First-principles data

[HSE06 hybrid DFT] ZnSnO3 in P4/mbm: theoretical direct band gap = 2.355 eV, 50th-percentile optical transition energy = 8.917 eV [experimental value: ZnSnO3 (R-3): band gap = 3.7 eV (powder, optical absorption)]
[DFT-LDA] BaBiAlS4 in C2/m, No. 12: theoretical direct band gap = 1.276 eV